First-principles data

| formula | symmetry | case | experimental value | theory | remark | result |
|---|---|---|---|---|---|---|
| Ti<sub>5</sub>AlSiC<sub>3</sub> | R3m, No. 160 | neutral antisite Al on the Si sublattice, calculated in a cell of 40 atoms | - | MS2 | - | N(E) within ~0.4 eV of E<sub>F</sub> 0.312 states/eV per atom |
| corundum-type gallium oxide | - | - | Ga2O3 (C2/m): volume 10.44 Å³/atom (273 K, diffraction) | GGA-PBEsol | - | atomic volume 10 Å³ per atom |
| Sr<sub>2</sub>HfGeO<sub>6</sub> | Fm-3m, No. 225 | - | - | GGA-PBE | doubtful | hole effective mass m<sub>h</sub>* harmonically averaged over directions 1.208 m0 |
| (001)-oriented AgAl<sub>5</sub> surface | P2/m, No. 10 | 13.9 Å thick film | - | PBE+D3(BJ) | - | N(E) within ~0.2 eV of E<sub>F</sub> 0.418 states/eV per atom |
| MgCdZn<sub>2</sub>S<sub>4</sub> | R3m, No. 160 | Zn-site Ga (site 2 of 2), site fraction 1/8 | - | GGA-PBE | - | lattice parameter along the a axis 3.994 angstrom; c-axis length 39.24 angstrom; ⟨d<sub>NN</sub>⟩ (dopant site, 4-fold coordination) 2.485 angstrom; ΔV/V (per-atom volumes) 1.461 % |
| VSiGe | F222, No. 22 | - | - | GGA-PBEsol | - | atomic volume 13 Å³ per atom |
| BiPd | P63/mmc | (11-20) surface, 8.6 Å film | - | WC | - | electron work function 4.2 eV |
| WMoSe4 | Pmmn | sheet, 1 layer | - | r2SCAN+rVV10 | - | ionization energy 5.4 eV |
| (11-20)-oriented W<sub>6</sub>Mo surface | R-3, No. 148 | 17.9 Å thick film | - | MACE-MPA-0 (machine-learned potential) | - | E<sub>surf</sub> 3.5 J m-2 |
| SbSI | Pnma | Te substituting for I, 1 in 8 | undoped SbSI (paraelectric orthorhombic Pnma): band gap 1.89 eV (single crystal, 300 K, optical absorption spectroscopy) | HSE | - | computed largest gap near E<sub>F</sub> 0.964 eV; computed ε(lowest unoccupied) − ε(highest occupied) 0.636 eV; total spin magnetic moment of the cell 1 μ_B; maximum local spin moment 0.452 μ_B |
| SnZnSSe | R3m, No. 160 | freestanding sheet, 3 layers thick | - | MS2 | doubtful | CBM depth below vacuum 4.0 eV |
| BiCuSeO | P4/nmm | (100) surface, 7.9 Å film | - | r²SCAN | doubtful: it includes the strain energy of another functional's geometry | E<sub>surf</sub> 0.5 J m-2 |
| Hf2ZrTi2N5 | I4/mmm | - | - | PET-MAD-S 1.6 (machine-learned potential) | without LO-TO splitting | ω<sub>max</sub>(Γ) 592 cm^-1 |
| (100)-oriented BAl<sub>2</sub>As<sub>2</sub>Sb surface | Imm2, No. 44 | 5.8 Å thick film | - | DFT-LDA | - | CBM depth below vacuum 5.1 eV |
| (010)-oriented Fe<sub>3</sub>PtPdNi surface | Amm2, No. 38 | 5.5 Å thick film | - | GGA-PBEsol | - | average nearest-neighbor distance ⟨d<sub>NN</sub>⟩ 2.496 angstrom; extent of the slab's atomic coordinates along the surface normal 3.824 angstrom; shortest interatomic distance d<sub>min</sub> 2.445 angstrom |
| IrPtSi2 | P21/m | - | - | GGA-PBEsol | - | formation enthalpy -0.8 eV atom⁻¹ |